Sr3InP3 (Pnma): calculated and measured properties

Volume
- calculated, HSE06 hybrid DFT: 27.72 Å³/atom
- calculated, r2SCAN meta-GGA: 27.77 Å³/atom
- calculated, r2SCAN+rVV10: 27.37 Å³/atom
- experiment: 27.47 Å³/atom (diffraction)

Density
- calculated, HSE06 hybrid DFT: 4.03 g/cm³
- calculated, r2SCAN+rVV10: 4.08 g/cm³
- calculated, r2SCAN meta-GGA: 4.02 g/cm³
- experiment: 4.06 g/cm³ (orthorhombic, X-ray density)